Task: estimate the HSE result for orthorhombic CdZnSe2 in Pmn21.
Answer: V/N 26 Å³/atom

Task: estimate the GGA-PBEsol result for zircon GdVO4 (100) (10.8 Å thick layer).
Answer: net magnetic moment μ 1.2 μ_B/atom

Task: estimate the rev-vdW-DF2 result for hexagonal Y10Ga3As3 in P-62m.
Answer: D(E) averaged from about 0.4 eV below to about 0.4 eV above E_F 0.754 states/eV per atom

Task: estimate the GGA-PBEsol result for tetragonal Rh3Pt (100) in I4/mmm (3.8 Å thick layer).
Answer: D(E) averaged from about 0.2 eV below to about 0.2 eV above E_F 2.167 states/eV per atom

Q: What does r²SCAN give for a thin film exposing the (010) face of TiNiCu2 (roughly 8 angstroms thick, using the ordered phase's crystallographic axes, outermost copper atoms replaced by cobalt) (remark: doubtful)?
A: The net magnetic moment μ is 0.2 μ_B/atom.

Task: estimate the WC result for rhombohedral Ba2PdAu6Si in R-3m.
Answer: D(E) averaged from about 0.4 eV below to about 0.4 eV above E_F 0.379 states/eV per atom

Task: estimate the HISS result for Pt7PdGe2Si6 in Pm.
Answer: D(E) averaged from about 0.4 eV below to about 0.4 eV above E_F 0.199 states/eV per atom

Task: estimate the GGA-PBEsol result for the point defect Al_{Ni} in tetragonal MoNi2Cu in P4/mmm (substitution level 1/16).
Answer: D(E) averaged from about 0.4 eV below to about 0.4 eV above E_F 0.728 states/eV per atom

Q: What does GGA-PBEsol give for orthorhombic Ce2YCd9 in Immm?
A: The volumetric mass density is 8.478 g/cm^3, the mean nearest-neighbour distance is 3.054 Å, the a is 5.030 Å, the b-axis lattice constant is 7.127 Å, the cell length c is 15.09 Å and the mean Ce–neighbor distance (8 nearest neighbors) is 3.101 Å.

Task: estimate the PBEsol+DMFT result for orthorhombic SrRh2B2 (010) in Fddd (7.0 Å thick layer).
Answer: largest long-lived d-shell local moment in the paramagnetic state 0.040 μB, largest instantaneous d-shell magnetic moment 1.210 μB and quasiparticle mass enhancement 1.037

Q: What does GGA-PBEsol give for rhombohedral BaSrTi2O6 in R3m?
A: The average electron effective mass is 0.77 m₀.

Task: estimate the rSCAN result for orthorhombic W4NbMoGe4Si8 in Amm2.
Answer: formation energy per atom -0.2 eV/atom

Q: What does MS-PBEl give for hexagonal Ti6Si2C in P-62m?
A: The V/N is 14 Å³/atom.

Q: What does PET-MAD-S 1.6 (machine-learned potential) give for monoclinic Ta3MoAs3P (010) in Cm (6.7 Å thick layer)?
A: The specific surface energy is 2.4 J/m².

In experiments on undoped MgCu2SiS4 (Pmn21), the optical gap is 3.2 eV (at an unstated temperature, by diffuse reflectance).
Task: estimate the ωB97X result for the point defect Se_{Mg} in wurtzite-stannite MgCu2SiS4 (substitution level 1/4).
Answer: calculated maximum gap around the Fermi energy 6.942 eV and calculated HOMO-LUMO gap 6.942 eV

Q: What does LDA give for tetragonal Cs2PtHgBr6 in I4/mmm?
A: The calculated maximum gap around the Fermi energy is 1.010 eV and the calculated HOMO-LUMO gap is 1.010 eV.

Q: What does HSE give for the (11-20) surface of BaPdZnAl in R3m (4.4 Å film)?
A: The D(E) averaged from about 0.2 eV below to about 0.2 eV above E_F is 0.640 states/eV per atom.

Task: estimate the PET-OMat-S (machine-learned potential) result for rhombohedral Ti4Ru (11-20) in R-3m (6.6 Å thick layer).
Answer: specific surface energy 1.9 J/m²

Q: What does r2SCAN+D3(BJ) give for the point defect Va_{Te}^0 in rhombohedral CsBiSTe in R3m (supercell size: 28 atoms, reference: pure elements)?
A: The E_form is 2.0 eV.

Task: estimate the TM result for the point defect Sb_{Nb} in B1 NbC (substitution level 1/16) (remark: doubtful: it includes the strain energy of another functional's geometry).
Answer: substitutional energy 5.5 eV

Q: What does GGA-PBEsol give for Sc4PtAu2Zn in R-3m?
A: The formation energy per atom is -0.8 eV/atom.

Q: What does PBEsol+DMFT give for Ta2Nb3VC3 in P3m1?
A: The largest long-lived d-shell local moment in the paramagnetic state is 0.126 μB and the largest instantaneous d-shell magnetic moment is 1.788 μB.

Q: What does GGA-PBEsol give for a sheet of Mo2SSe2Te (remark: doubtful)?
A: The ionization energy is 5.0 eV.

Q: What does HSE give for monoclinic Au8InSn2 in C2/m (remark: doubtful: it includes the strain energy of another functional's geometry)?
A: The formation energy per atom is 0.0 eV/atom.